DFT results

At the MACE-MPA-0 (machine-learned potential) level, rutile niobium dioxide shows a volume of 12.2 Å³/atom. Experimentally, NbO2 (I41/a) has a volume of 11.72 Å³/atom (diffraction).